First-principles data

| crystal | symmetry | system | functional | remark | result | observed |
|---|---|---|---|---|---|---|
| Cl<sub>6</sub>GeSbTl | P312 | on the lattice of TlGeSbBr6 | WC | - | calculated smallest direct gap 2.588 eV | - |
| LaAuAs | P3m1 | - | r2SCAN | - | density of states within about 0.2 eV of the Fermi level 0.521 states/eV per atom; mean Fermi velocity 4.297 10⁵ m/s; Drude plasma energy (mean over directions) 3.463 eV; Drude plasma energy (in the basal plane) 3.337 eV; Drude plasma energy (along c) 3.704 eV; resistivity times mean free path, ρλ (mean over directions) 20.26 10⁻¹⁶ Ω m² | - |
| HfS<sub>8</sub>V<sub>2</sub>W | Pmm2 | on the lattice of V2TiWS8 | r2SCAN | - | density of states within about 0.4 eV of the Fermi level 0.330 states/eV per atom; spin polarisation near the Fermi level 25.72 %; largest spin moment on one atom 0.919 μB | - |
| α-MnSe | Fm-3m | - | PBEsol | not the ground state | volume 17.9 Å³ per atom | volume = 20.66 Å³/atom (diffraction) |